Relaxed structures from a DFT study of Ag on Al's site in Y3Al5O12 (Ia-3d)

They can include metastable forms and reference structures, such as a clean host or a free molecule. Learned potentials proposed many of the starting structures, and made any amorphous part.

A periodic cell (AgAl39O96Y24, charge -1, atomic moments summing to 0.9 μB), relaxed in r2SCAN with forces of up to 0.11 eV/Å left:
160
Lattice="0 0 -12.0104 0 12.0104 0 12.0104 0 0" pbc="T T T"
Y 3.038 1.49 -11.956
Y 9.009 4.518 -12.007
Al 3.119 10.489 -11.978
O 5.396 1.798 -11.636
O 6.595 4.227 -11.632
O 0.64 7.761 -11.642
O 11.242 10.028 -11.637
O 4.218 5.638 -11.412
O 10.228 6.399 -11.396
O 7.733 0.377 -11.342
O 2.139 11.634 -11.14
O 9.571 2.615 -10.819
O 2.445 3.395 -10.757
O 8.4 8.636 -10.787
O 3.673 9.303 -10.791
Y 0.026 3.024 -10.504
Al 5.995 3.017 -10.501
Al 12.003 8.941 -10.495
Y 6.013 8.985 -10.505
O 0.372 5.403 -10.214
O 6.373 6.609 -10.22
O 5.602 11.387 -10.228
O 11.64 0.768 -10.024
O 8.637 4.791 -9.617
O 2.636 7.211 -9.604
O 9.386 10.807 -9.593
O 3.419 1.276 -9.519
O 7.207 2.407 -9.372
O 4.806 3.645 -9.357
O 1.21 9.58 -9.384
O 10.796 8.365 -9.342
Y 1.522 0.029 -8.988
Al 3.023 3.029 -8.976
Al 8.998 2.995 -9.016
Al 1.506 6.002 -8.996
Y 4.507 6.013 -8.998
Al 7.504 6.002 -9.007
Y 10.507 6.003 -8.995
Al 3.008 9 -9.009
Al 9.014 9.012 -9.013
Al 4.499 12.005 -8.996
Y 7.495 12.005 -9.015
Al 10.495 0.009 -8.94
O 1.246 2.453 -8.611
O 10.78 3.607 -8.642
O 4.796 8.391 -8.622
O 7.222 9.614 -8.637
O 9.337 1.215 -8.37
O 2.647 4.809 -8.372
O 8.631 7.217 -8.402
O 3.38 10.779 -8.387
O 5.646 0.594 -7.789
O 6.377 5.404 -7.788
O 0.373 6.6 -7.786
O 11.643 11.369 -7.762
Y 6.009 3.009 -7.502
Al 12.003 3.011 -7.511
Y 0.005 9.009 -7.5
Al 6.011 9.006 -7.504
O 3.633 2.659 -7.188
O 8.396 3.379 -7.22
O 2.397 8.635 -7.216
O 9.611 9.373 -7.222
O 1.796 0.374 -6.6
O 10.22 5.633 -6.611
O 4.221 6.376 -6.605
O 7.786 11.635 -6.601
O 11.392 1.786 -6.395
O 0.595 4.22 -6.37
O 6.608 7.786 -6.378
O 5.404 10.218 -6.373
Al 0 0 -6.005
Al 6.005 0 -6.005
Al 3.011 1.509 -6.001
Y 8.989 1.501 -6.005
Y 3.009 4.51 -5.99
Al 9.004 4.504 -6.007
Al 0 6.005 -6.005
Al 6.005 6.005 -6.005
Al 3.006 7.506 -6.003
Y 9 7.5 -6.021
Y 3.021 10.509 -6.005
Al 8.999 10.5 -6.009
O 6.606 1.792 -5.638
O 5.402 4.224 -5.633
O 11.415 7.79 -5.641
O 0.618 10.224 -5.616
O 4.224 0.375 -5.409
O 7.788 5.634 -5.406
O 1.789 6.376 -5.399
O 10.214 11.635 -5.411
O 2.399 2.637 -4.788
O 9.613 3.374 -4.795
O 3.614 8.631 -4.79
O 8.377 9.35 -4.823
Al 5.999 3.004 -4.507
Y 12.005 3.001 -4.511
Al 0.007 8.998 -4.5
Y 6.001 9.001 -4.509
O 0.367 0.64 -4.248
O 11.637 5.41 -4.225
O 5.633 6.606 -4.223
O 6.364 11.416 -4.221
O 8.63 1.23 -3.623
O 3.379 4.793 -3.609
O 9.363 7.2 -3.639
O 2.673 10.795 -3.64
O 4.788 2.395 -3.374
O 7.214 3.619 -3.388
O 1.229 8.402 -3.368
O 10.764 9.556 -3.4
Al 1.515 12.001 -3.07
Y 4.516 0.005 -2.996
Al 7.512 0.004 -3.015
Al 2.996 2.998 -2.998
Al 9.002 3.009 -3.002
Y 1.503 6.006 -3.016
Al 4.506 6.008 -3.003
Y 7.503 5.996 -3.013
Al 10.504 6.008 -3.015
Al 3.011 9.015 -2.995
Al 8.987 8.981 -3.035
Y 10.488 11.981 -3.022
O 1.214 3.645 -2.669
O 7.204 8.364 -2.654
O 10.8 2.429 -2.627
O 4.802 9.603 -2.638
O 8.591 10.733 -2.492
O 2.624 1.203 -2.417
O 9.373 4.798 -2.407
O 3.373 7.219 -2.393
O 0.37 11.241 -1.987
O 6.409 0.622 -1.783
O 5.637 5.401 -1.791
O 11.638 6.606 -1.797
Y 5.997 3.024 -1.506
Al 0.007 3.069 -1.516
Al 6.015 8.993 -1.51
Y 11.984 8.986 -1.506
O 9.565 8.614 -1.254
O 8.337 2.706 -1.22
O 3.611 3.373 -1.224
O 2.439 9.394 -1.192
O 9.872 0.375 -0.871
O 4.277 11.632 -0.669
O 1.782 5.611 -0.614
O 7.792 6.371 -0.599
O 0.768 1.981 -0.374
O 11.37 4.248 -0.369
O 5.415 7.782 -0.378
O 6.614 10.211 -0.375
Y 8.972 10.52 -0.055
Ag 0 0 0
Al 6.005 0 0
Al 8.891 1.52 -0.033
Al 3.008 4.495 -0.001
Al 0 6.005 0
Al 6.005 6.005 0
Y 3.001 7.491 -0.004
Al 9.002 7.515 0

A periodic cell (AgAl39O96Y24, charge +1, atomic moments summing to 0.9 μB), relaxed in r2SCAN with forces of up to 0.10 eV/Å left:
160
Lattice="0 0 -12.0104 0 12.0104 0 12.0104 0 0" pbc="T T T"
Y 3.073 1.529 -11.995
Al 8.964 1.527 -11.985
Y 9.001 4.512 -12.003
Al 9.008 7.498 -12.008
O 11.348 10.143 -11.65
O 5.404 1.792 -11.639
O 6.613 4.22 -11.642
O 0.607 7.788 -11.647
O 7.783 0.366 -11.403
O 4.218 5.638 -11.407
O 10.227 6.374 -11.404
O 1.866 11.647 -11.343
O 9.617 2.631 -10.788
O 2.4 3.38 -10.795
O 8.403 8.638 -10.797
O 3.617 9.375 -10.799
Al 6.009 3.013 -10.506
Y 0.012 3.065 -10.469
Al 0.024 8.965 -10.483
Y 6.003 8.997 -10.503
O 0.371 5.409 -10.218
O 6.375 6.613 -10.223
O 5.634 11.406 -10.228
O 11.645 0.748 -10.027
O 3.376 1.221 -9.612
O 8.639 4.791 -9.611
O 2.629 7.231 -9.618
O 9.39 10.805 -9.616
O 7.222 2.398 -9.382
O 4.791 3.614 -9.379
O 10.797 8.397 -9.372
O 1.216 9.631 -9.38
Al 4.508 0.001 -9.009
Al 3.014 3.019 -8.998
Al 9.001 3.008 -8.997
Al 1.505 6.015 -9.001
Y 4.506 6.012 -9.001
Al 7.505 6.006 -9.005
Y 10.504 6.008 -8.994
Al 3.005 9.013 -9.006
Al 9.008 9.009 -9.004
Y 7.496 12.006 -8.998
Y 1.515 0.035 -8.922
Al 10.482 -0.001 -8.929
O 1.239 2.431 -8.614
O 10.794 3.615 -8.629
O 4.79 8.408 -8.639
O 7.223 9.616 -8.642
O 9.346 1.217 -8.368
O 2.639 4.801 -8.401
O 8.639 7.223 -8.405
O 3.375 10.8 -8.401
O 5.637 0.605 -7.794
O 6.374 5.401 -7.793
O 0.369 6.613 -7.791
O 11.637 11.381 -7.758
Al 0 3.011 -7.497
Y 6.006 3.01 -7.504
Y 0.004 9.006 -7.495
Al 6.009 9.009 -7.506
O 3.618 2.638 -7.219
O 8.398 3.378 -7.216
O 2.397 8.641 -7.223
O 9.611 9.379 -7.222
O 1.795 0.373 -6.609
O 10.222 5.636 -6.609
O 4.219 6.376 -6.612
O 7.787 11.636 -6.609
O 11.399 1.784 -6.386
O 0.605 4.221 -6.368
O 6.611 7.792 -6.377
O 5.401 10.223 -6.374
Al 0 0 -6.005
Al 6.005 0 -6.005
Al 3.014 1.508 -6.004
Y 8.989 1.507 -6.004
Y 3.008 4.507 -6.005
Al 9.007 4.505 -6
Al 0 6.005 -6.005
Al 6.005 6.005 -6.005
Al 3.003 7.505 -6.01
Y 9.002 7.504 -6.005
Y 3.021 10.503 -6.006
Al 8.996 10.503 -6.006
O 6.609 1.788 -5.636
O 5.399 4.218 -5.633
O 11.405 7.789 -5.642
O 0.611 10.227 -5.624
O 4.223 0.374 -5.401
O 7.791 5.635 -5.398
O 1.788 6.375 -5.401
O 10.215 11.638 -5.401
O 2.399 2.631 -4.788
O 9.614 3.369 -4.787
O 3.612 8.632 -4.794
O 8.392 9.373 -4.791
Al 6.001 3.002 -4.504
Y 12.006 3.004 -4.516
Al 0 9 -4.513
Y 6.004 9.001 -4.506
O 0.373 0.629 -4.252
O 11.641 5.398 -4.219
O 5.636 6.61 -4.217
O 6.373 11.406 -4.216
O 8.635 1.21 -3.609
O 3.371 4.787 -3.606
O 9.371 7.209 -3.609
O 2.665 10.793 -3.642
O 4.787 2.395 -3.368
O 7.22 3.602 -3.371
O 1.216 8.396 -3.381
O 10.771 9.579 -3.396
Al 1.528 0.001 -3.082
Y 10.495 11.976 -3.088
Y 4.514 0.004 -3.012
Al 7.502 -0.001 -3.001
Al 3.002 3.001 -3.006
Al 9.005 2.998 -3.004
Y 1.506 6.002 -3.016
Al 4.505 6.005 -3.005
Y 7.504 5.999 -3.009
Al 10.505 5.996 -3.009
Al 3.009 9.003 -3.013
Al 8.996 8.991 -3.012
O 10.794 2.38 -2.63
O 1.213 3.614 -2.638
O 7.219 8.397 -2.631
O 4.788 9.613 -2.628
O 2.62 1.205 -2.394
O 9.381 4.78 -2.392
O 3.371 7.22 -2.399
O 8.634 10.79 -2.398
O 0.365 11.262 -1.984
O 6.376 0.605 -1.782
O 5.635 5.398 -1.787
O 11.639 6.601 -1.792
Y 6.008 3.014 -1.507
Al 11.986 3.045 -1.527
Y 11.998 8.946 -1.541
Al 6.001 8.997 -1.504
O 8.393 2.636 -1.211
O 3.607 3.373 -1.213
O 9.61 8.631 -1.216
O 2.393 9.379 -1.222
O 10.144 0.364 -0.667
O 1.783 5.637 -0.606
O 7.792 6.373 -0.603
O 4.227 11.645 -0.607
O 0.662 1.868 -0.36
O 11.403 4.223 -0.363
O 5.397 7.791 -0.368
O 6.606 10.218 -0.371
Ag 0 0 0
Al 6.005 0 0
Al 3.002 4.513 -0.002
Al 0 6.005 0
Al 6.005 6.005 0
Y 3.01 7.498 -0.007
Al 3.046 10.484 -0.025
Y 8.937 10.482 -0.015

A periodic cell (AgAl19O48Y12, charge -1, atomic moments summing to 0.9 μB), relaxed in r2SCAN:
80
Lattice="6.0052 6.0052 -6.0052 6.0052 6.0052 6.0052 6.0052 -6.0052 -6.0052" pbc="T T T"
O 11.627 0.865 -9.874
Al 9.008 -2.998 -9.008
Al 10.486 0.033 -8.89
O 13.269 2.465 -8.604
O 9.306 1.221 -8.332
Al 12.01 3.007 -7.514
O 8.421 3.397 -7.209
O 7.78 -0.395 -6.604
O 6.767 -4.015 -6.387
O 11.4 1.779 -6.41
O 12.602 4.218 -6.366
Ag 6.005 -6.001 -6.004
Al 9.002 -1.51 -6.001
Al 6.005 0.004 -6.006
Al 12.009 0.003 -6.004
Y 8.984 1.501 -6
Al 9.076 4.492 -5.995
Y 15.002 4.511 -6.028
O 6.644 1.764 -5.64
O 10.214 -0.365 -5.404
O 13.772 6.374 -5.369
O 7.98 5.626 -5.24
O 8.417 -2.621 -4.774
O 14.422 2.648 -4.792
O 9.655 3.34 -4.791
Y 6.027 -2.991 -4.489
Al 5.995 2.934 -4.486
Y 12.009 2.992 -4.512
O 12.391 0.677 -4.275
O 6.375 -0.586 -4.21
O 11.613 5.41 -4.228
O 8.642 1.227 -3.606
O 15.407 4.816 -3.575
O 9.371 7.23 -3.584
O 7.206 3.592 -3.384
O 13.232 8.404 -3.377
O 4.791 2.361 -3.329
Al 3.003 -2.998 -3.003
Al 9.008 -2.998 -3.002
Y 4.514 0.004 -2.987
Al 7.522 0.006 -3
Y 10.53 -0.036 -3.031
Al 9.006 3.007 -3.004
Y 7.487 6.05 -2.973
Al 10.493 6.007 -3.005
Y 13.503 6.011 -3.017
O 13.226 3.654 -2.677
O 4.785 -2.391 -2.628
O 10.808 2.419 -2.62
O 8.644 -1.215 -2.419
O 2.61 1.198 -2.431
O 9.373 4.786 -2.4
O 6.402 0.603 -1.776
O 11.64 6.598 -1.796
O 5.625 5.336 -1.73
Y 6.006 3.021 -1.489
Al 12.021 3.079 -1.522
Y 11.991 9.006 -1.519
O 8.361 2.673 -1.215
O 3.594 3.365 -1.215
O 9.598 8.634 -1.229
O 10.036 0.389 -0.763
O 4.243 -0.361 -0.635
O 7.8 6.379 -0.603
O 11.37 4.248 -0.367
Al 6.005 0.005 0
Y 3.014 1.506 0.024
Al 8.938 1.523 -0.008
Y 9.029 4.512 -0.006
Al 9.013 7.521 -0.004
O 5.413 1.796 0.363
O 6.616 4.234 0.406
O 11.249 10.029 0.38
O 10.236 6.407 0.6
O 9.595 2.617 1.205
Al 6.006 3.006 1.51
O 8.711 4.793 2.327
O 4.748 3.551 2.6
Al 7.53 5.981 2.885
O 6.389 5.151 3.871

A periodic cell (AgAl19O48Y12, charge +2), relaxed in HSE06:
80
Lattice="6.0052 6.0052 -6.0052 6.0052 6.0052 6.0052 6.0052 -6.0052 -6.0052" pbc="T T T"
O 11.658 0.635 -10.181
Al 10.474 -0.031 -8.976
O 13.216 2.398 -8.645
O 9.372 1.213 -8.413
Al 12 2.996 -7.506
O 8.379 3.37 -7.233
O 7.789 -0.352 -6.621
O 6.632 -4.163 -6.365
O 11.4 1.789 -6.371
O 12.609 4.214 -6.378
Al 8.994 -1.489 -6.021
Al 12.008 0.004 -6.014
Y 9.003 1.503 -6.023
Al 9.046 4.475 -6.048
Y 14.911 4.468 -6.03
O 6.598 1.794 -5.652
O 10.212 -0.36 -5.413
O 7.841 5.659 -5.383
O 13.797 6.371 -5.418
O 8.397 -2.627 -4.804
O 14.397 2.628 -4.801
O 9.609 3.374 -4.804
Y 6.019 -2.899 -4.473
Al 6.038 2.967 -4.479
Y 11.998 3.005 -4.516
O 6.368 -0.596 -4.218
O 12.368 0.6 -4.224
O 11.651 5.403 -4.228
O 8.627 1.218 -3.625
O 15.374 4.79 -3.637
O 9.377 7.219 -3.621
O 4.794 2.403 -3.377
O 7.222 3.634 -3.374
O 13.222 8.398 -3.389
Y 10.466 -0.011 -3.111
Al 9.005 -2.998 -3.01
Y 4.505 0.015 -3.008
Al 7.496 0.013 -3
Al 9.005 3.007 -3.01
Al 15.01 3.007 -3.011
Al 10.515 6.002 -3.022
Y 13.506 6 -3.012
Y 7.544 6.026 -2.912
O 4.79 -2.384 -2.633
O 10.787 2.381 -2.648
O 13.217 3.611 -2.645
O 8.634 -1.204 -2.401
O 2.636 1.225 -2.385
O 9.384 4.797 -2.396
O 6.36 0.612 -1.793
O 5.642 5.414 -1.798
O 11.642 6.61 -1.803
Y 6.012 3.009 -1.507
Al 11.973 3.048 -1.544
Y 11.993 8.913 -1.549
O 8.401 2.64 -1.217
O 3.614 3.385 -1.221
O 9.615 8.641 -1.217
O 4.213 -0.357 -0.603
O 10.171 0.355 -0.638
O 7.799 6.374 -0.609
O 11.413 4.22 -0.37
Al 6.002 0.005 -0.008
Ag 12.009 0.003 -0.009
Y 3.099 1.544 0.008
Al 8.965 1.539 0.027
Y 9.008 4.513 0.001
Al 12.008 6.01 -0.008
Al 9.017 7.502 -0.001
O 6.61 4.223 0.349
O 11.377 10.176 0.342
O 5.402 1.801 0.357
O 10.223 6.367 0.601
O 9.632 2.644 1.212
Al 6.011 3.018 1.486
O 8.64 4.8 2.391
O 4.793 3.617 2.624
Al 9.006 3.007 2.995
Al 7.537 6.044 2.953
O 6.352 5.379 4.158

A periodic cell (AgAl19O48Y12, charge +1, net moment 1 μB), relaxed in HSE06 with forces of up to 0.15 eV/Å left:
80
Lattice="6.0052 6.0052 -6.0052 6.0052 6.0052 6.0052 6.0052 -6.0052 -6.0052" pbc="T T T"
O 11.652 0.734 -10.041
Al 10.487 -0.004 -8.937
O 13.249 2.424 -8.621
O 9.345 1.211 -8.376
Al 12.011 2.999 -7.506
O 8.399 3.375 -7.228
O 7.792 -0.37 -6.615
O 6.655 -4.166 -6.372
O 11.403 1.783 -6.388
O 12.618 4.21 -6.37
Al 9 -1.503 -6.014
Y 8.998 1.503 -6.019
Al 9.047 4.479 -6.033
Y 14.953 4.482 -6.027
O 6.611 1.788 -5.653
O 10.214 -0.368 -5.407
O 7.85 5.642 -5.359
O 13.802 6.365 -5.41
O 8.399 -2.639 -4.802
O 14.417 2.636 -4.803
O 9.623 3.364 -4.802
Y 6.021 -2.953 -4.473
Al 6.031 2.965 -4.486
Y 12.005 2.989 -4.515
O 12.386 0.627 -4.257
O 6.376 -0.599 -4.215
O 11.649 5.399 -4.227
O 8.642 1.214 -3.62
O 15.395 4.797 -3.611
O 9.374 7.207 -3.614
O 4.801 2.391 -3.369
O 7.223 3.618 -3.375
O 13.227 8.395 -3.385
Y 10.506 -0.032 -3.091
Y 4.512 0.007 -3.004
Al 7.512 0.006 -3.002
Al 9.012 3.001 -3.009
Al 10.514 5.995 -3.017
Y 13.514 5.994 -3.014
Y 7.517 6.032 -2.928
O 13.224 3.61 -2.65
O 4.797 -2.394 -2.633
O 10.802 2.383 -2.643
O 8.651 -1.207 -2.405
O 2.629 1.203 -2.408
O 9.383 4.788 -2.398
O 6.377 0.602 -1.791
O 5.638 5.374 -1.762
O 11.649 6.6 -1.803
Y 6.019 3.011 -1.504
Al 11.993 3.035 -1.532
Y 12.005 8.954 -1.543
O 8.402 2.637 -1.216
O 3.608 3.364 -1.215
O 9.625 8.638 -1.216
O 10.175 0.36 -0.66
O 4.223 -0.365 -0.607
O 7.81 6.368 -0.612
O 11.414 4.212 -0.365
Al 6.01 -0.002 -0.007
Y 3.072 1.518 0.007
Al 8.977 1.522 0.014
Y 9.027 4.498 0.001
Al 6.01 6.003 -0.007
Al 12.015 6.003 -0.006
Al 9.025 7.502 -0.004
O 5.407 1.79 0.352
O 6.622 4.218 0.369
O 11.369 10.167 0.355
O 10.233 6.37 0.597
O 9.627 2.626 1.21
Al 6.014 3.002 1.488
O 8.679 4.79 2.357
O 4.776 3.575 2.604
Al 7.537 6.004 2.918
Al 3.007 3 2.996
Al 9.012 3 2.996
Al 9.013 9.006 2.996
O 6.371 5.267 4.022
Ag 6.01 6.002 5.999

A periodic cell (AgAl19O48Y12, net moment 2 μB), relaxed in HSE06 with forces of up to 0.15 eV/Å left:
80
Lattice="6.0052 6.0052 -6.0052 6.0052 6.0052 6.0052 6.0052 -6.0052 -6.0052" pbc="T T T"
O 11.642 0.731 -10.066
Al 10.494 0.002 -8.945
O 13.236 2.415 -8.637
O 9.347 1.212 -8.375
Al 12.013 3 -7.515
O 8.413 3.383 -7.21
O 7.789 -0.381 -6.612
O 6.737 -4.059 -6.378
O 11.41 1.784 -6.391
O 12.609 4.208 -6.369
Al 9.005 -1.504 -6.008
Al 6.006 0 -6.007
Y 8.995 1.494 -6.013
Al 9.076 4.484 -6.003
Y 14.975 4.492 -6.033
O 6.636 1.767 -5.643
O 10.215 -0.362 -5.407
O 13.778 6.37 -5.378
O 7.953 5.632 -5.28
O 8.423 -2.625 -4.783
O 14.414 2.637 -4.793
O 9.648 3.335 -4.796
Y 6.033 -2.961 -4.498
Al 6.001 2.937 -4.487
Y 12.011 2.99 -4.505
O 6.37 -0.596 -4.21
O 12.375 0.629 -4.241
O 11.628 5.401 -4.224
O 8.642 1.215 -3.608
O 15.395 4.804 -3.601
O 9.383 7.229 -3.591
O 7.209 3.596 -3.386
O 13.225 8.406 -3.369
O 4.794 2.365 -3.339
Al 3.004 -3.003 -3.005
Y 4.508 0.004 -2.993
Al 7.513 0.001 -3
Y 10.498 -0.02 -3.041
Al 3.004 3.003 -3.004
Al 9.01 3.003 -3.004
Y 7.523 6.025 -2.967
Al 10.505 6.004 -3.009
Y 13.506 6.002 -3.016
O 13.225 3.641 -2.668
O 4.794 -2.401 -2.641
O 10.809 2.408 -2.623
O 8.635 -1.224 -2.418
O 2.624 1.204 -2.407
O 9.376 4.79 -2.401
O 6.389 0.604 -1.785
O 5.645 5.377 -1.768
O 11.647 6.602 -1.798
Y 6.008 3.017 -1.5
Al 12.017 3.068 -1.521
Y 11.986 8.966 -1.515
O 8.371 2.669 -1.214
O 3.605 3.37 -1.215
O 9.595 8.632 -1.226
O 10.065 0.372 -0.729
O 4.241 -0.365 -0.632
O 7.803 6.369 -0.601
O 11.381 4.239 -0.366
Ag 0.002 0 -0.003
Al 6.006 0 -0.001
Y 3.044 1.513 0.025
Al 8.943 1.522 -0.006
Y 9.023 4.511 0.002
Al 6.007 6.006 -0.001
Al 9.014 7.51 -0.001
O 5.409 1.798 0.36
O 6.609 4.223 0.384
O 11.282 10.064 0.368
O 10.229 6.388 0.604
O 9.605 2.622 1.201
Al 6.005 3.005 1.507
O 8.672 4.793 2.365
O 4.781 3.592 2.627
Al 7.526 6.004 2.936
Al 3.004 3.003 3.001
O 6.378 5.274 4.056

A periodic cell (AgAl19O48Y12, charge -1, net moment 1 μB), relaxed in HSE06:
80
Lattice="6.0052 6.0052 -6.0052 6.0052 6.0052 6.0052 6.0052 -6.0052 -6.0052" pbc="T T T"
O 11.637 0.752 -10.039
Al 10.497 0.013 -8.942
O 13.237 2.412 -8.638
O 9.333 1.21 -8.368
Al 12.015 2.996 -7.522
O 8.439 3.394 -7.199
O 7.785 -0.392 -6.608
O 6.759 -4.041 -6.389
O 11.412 1.777 -6.403
O 12.612 4.206 -6.375
Y 14.984 4.519 -6.051
Al 9.005 -1.516 -6.012
Y 8.992 1.491 -6.011
Al 9.127 4.482 -5.979
O 6.64 1.768 -5.651
O 10.211 -0.364 -5.419
O 13.743 6.379 -5.337
O 8.139 5.627 -5.158
O 8.425 -2.64 -4.793
O 14.41 2.64 -4.788
O 9.684 3.296 -4.796
Y 6.031 -2.997 -4.508
Al 5.992 2.938 -4.497
Y 12.015 2.98 -4.51
O 6.362 -0.59 -4.214
O 12.371 0.64 -4.244
O 11.608 5.395 -4.231
O 8.638 1.217 -3.615
O 15.395 4.809 -3.59
O 9.407 7.26 -3.55
O 7.205 3.587 -3.397
O 13.222 8.416 -3.361
O 4.795 2.357 -3.338
Y 4.511 0.003 -2.991
Al 7.514 0.001 -3.007
Y 10.492 -0.024 -3.012
Al 9.008 3.002 -3.007
Y 7.526 6.027 -3.003
Al 10.5 6.005 -3.006
Y 13.501 6.003 -3.022
O 4.795 -2.412 -2.652
O 13.221 3.648 -2.675
O 10.81 2.417 -2.618
O 8.608 -1.255 -2.465
O 2.62 1.198 -2.421
O 9.378 4.787 -2.398
O 6.407 0.609 -1.782
O 5.647 5.367 -1.768
O 11.651 6.597 -1.8
Y 6.001 3.027 -1.503
Al 12.022 3.069 -1.518
Y 11.983 9.001 -1.509
O 8.331 2.707 -1.218
O 3.606 3.367 -1.224
O 9.588 8.646 -1.222
O 9.874 0.377 -0.859
O 4.272 -0.374 -0.676
O 7.805 6.37 -0.593
O 11.374 4.238 -0.363
Al 6.004 0.001 -0.003
Y 3.031 1.485 0.037
Al 8.888 1.522 -0.035
Y 9.022 4.512 -0.004
Al 6.006 6.005 -0.004
Al 12.01 6.005 -0.005
Al 9.011 7.523 -0.001
O 5.404 1.801 0.361
O 6.602 4.227 0.391
O 11.255 10.047 0.373
O 10.23 6.398 0.595
O 9.577 2.61 1.184
Al 6 3.009 1.511
O 8.683 4.793 2.353
O 4.777 3.594 2.625
Al 7.521 5.992 2.929
Al 3.002 3.002 2.998
Al 9.008 3.002 2.998
Al 9.009 9.009 2.998
O 6.38 5.254 4.026
Ag 6.004 6.005 6.002

A periodic cell (AgAl19O48Y12, charge -2), relaxed in HSE06 with forces of up to 0.16 eV/Å left:
80
Lattice="6.0052 6.0052 -6.0052 6.0052 6.0052 6.0052 6.0052 -6.0052 -6.0052" pbc="T T T"
O 11.627 0.859 -9.892
Al 10.498 0.028 -8.901
O 13.255 2.45 -8.632
O 9.308 1.209 -8.338
Al 12.014 2.999 -7.534
O 8.445 3.396 -7.196
O 7.781 -0.415 -6.609
O 6.86 -3.892 -6.393
O 11.41 1.775 -6.422
O 12.6 4.205 -6.373
Al 9.007 -1.526 -6.006
Al 6.007 0 -6.008
Y 8.986 1.486 -6.005
Al 9.117 4.489 -5.979
Y 15.028 4.515 -6.044
Ag 6.007 5.996 -5.998
O 6.678 1.741 -5.643
O 10.212 -0.365 -5.419
O 13.753 6.37 -5.337
O 8.128 5.62 -5.15
O 8.455 -2.623 -4.764
O 14.411 2.644 -4.787
O 9.682 3.301 -4.798
Y 6.045 -3.017 -4.519
Al 5.978 2.894 -4.492
Y 12.015 2.98 -4.516
O 12.377 0.672 -4.265
O 6.373 -0.588 -4.207
O 11.594 5.404 -4.234
O 8.649 1.222 -3.608
O 15.408 4.817 -3.568
O 9.388 7.25 -3.559
O 7.195 3.566 -3.398
O 13.232 8.404 -3.365
O 4.799 2.331 -3.302
Y 4.518 -0.001 -2.982
Al 7.533 -0.002 -3.002
Y 10.521 -0.035 -2.99
Al 3.004 3.003 -3.005
Al 9.009 3.003 -3.004
Y 7.502 6.043 -3.016
Al 10.485 6.008 -3.007
Y 13.495 6.007 -3.026
O 13.221 3.675 -2.704
O 4.786 -2.399 -2.646
O 10.822 2.438 -2.61
O 8.631 -1.244 -2.451
O 2.61 1.19 -2.44
O 9.369 4.784 -2.401
O 6.422 0.6 -1.775
O 11.644 6.594 -1.801
O 5.643 5.335 -1.743
Y 6.004 3.026 -1.485
Al 12.04 3.109 -1.516
Y 11.975 9.022 -1.495
O 8.338 2.703 -1.21
O 3.608 3.364 -1.225
O 9.561 8.63 -1.247
O 9.896 0.386 -0.857
O 4.266 -0.366 -0.673
O 7.806 6.374 -0.591
O 11.341 4.263 -0.365
Al 6.006 0.001 -0.001
Y 2.99 1.495 0.033
Al 8.902 1.514 -0.03
Y 9.03 4.523 -0.007
Al 6.007 6.005 -0.001
Al 9.014 7.532 -0.004
O 5.417 1.8 0.364
O 6.609 4.232 0.414
O 11.153 9.889 0.384
O 10.239 6.421 0.601
O 9.573 2.61 1.186
Al 6.004 3.006 1.523
O 8.71 4.797 2.328
O 4.762 3.557 2.622
Al 7.522 5.978 2.893
Al 3.004 3.003 3
Al 9.008 3.003 3
O 6.392 5.151 3.887

A periodic cell (AgAl19O48Y12, charge +2), relaxed in DD-RSH-CAM with forces of up to 0.18 eV/Å left:
80
Lattice="6.0052 6.0052 -6.0052 6.0052 6.0052 6.0052 6.0052 -6.0052 -6.0052" pbc="T T T"
O 11.661 0.612 -10.189
Al 10.473 -0.031 -8.978
O 13.215 2.411 -8.646
O 9.37 1.209 -8.428
Al 12.001 2.996 -7.506
O 8.397 3.365 -7.231
O 7.791 -0.351 -6.605
O 6.609 -4.17 -6.363
O 11.416 1.791 -6.369
O 12.598 4.212 -6.377
Al 8.994 -1.489 -6.02
Al 12.008 0.004 -6.014
Y 9.004 1.501 -6.024
Al 9.043 4.474 -6.049
Y 14.907 4.467 -6.033
O 6.581 1.798 -5.652
O 10.21 -0.359 -5.423
O 7.833 5.661 -5.405
O 13.801 6.37 -5.434
O 8.409 -2.628 -4.805
O 14.413 2.63 -4.804
O 9.593 3.372 -4.807
Y 6.022 -2.895 -4.472
Al 6.038 2.97 -4.478
Y 11.998 3.006 -4.517
O 6.367 -0.585 -4.216
O 12.368 0.584 -4.22
O 11.653 5.418 -4.225
O 8.629 1.215 -3.61
O 15.369 4.792 -3.619
O 9.376 7.218 -3.609
O 4.797 2.419 -3.375
O 7.22 3.616 -3.369
O 13.218 8.413 -3.387
Y 10.464 -0.014 -3.115
Al 9.005 -2.998 -3.01
Y 4.506 0.015 -3.008
Al 7.496 0.011 -3
Al 9.005 3.008 -3.01
Al 15.01 3.007 -3.011
Al 10.514 6.004 -3.022
Y 13.504 6.001 -3.01
Y 7.546 6.029 -2.908
O 10.789 2.398 -2.652
O 4.794 -2.399 -2.635
O 13.213 3.596 -2.647
O 8.635 -1.203 -2.413
O 2.641 1.223 -2.403
O 9.382 4.801 -2.412
O 6.358 0.597 -1.795
O 5.643 5.43 -1.802
O 11.644 6.6 -1.805
Y 11.991 8.909 -1.551
Y 6.012 3.008 -1.505
Al 11.972 3.046 -1.545
O 8.417 2.642 -1.213
O 3.598 3.383 -1.218
O 9.603 8.642 -1.216
O 4.209 -0.356 -0.587
O 10.179 0.352 -0.615
O 7.801 6.373 -0.599
O 11.429 4.216 -0.369
Al 6.002 0.005 -0.008
Ag 12.01 0.003 -0.01
Y 3.102 1.545 0.011
Al 8.968 1.539 0.027
Y 9.007 4.514 0.001
Al 12.008 6.01 -0.009
Al 9.017 7.502 -0.002
O 6.594 4.221 0.347
O 11.4 10.184 0.339
O 5.413 1.803 0.356
O 10.221 6.365 0.585
O 9.614 2.649 1.21
Al 6.009 3.018 1.487
O 8.642 4.804 2.407
O 4.794 3.604 2.625
Al 9.006 3.007 2.995
Al 7.538 6.044 2.956
O 6.349 5.402 4.165
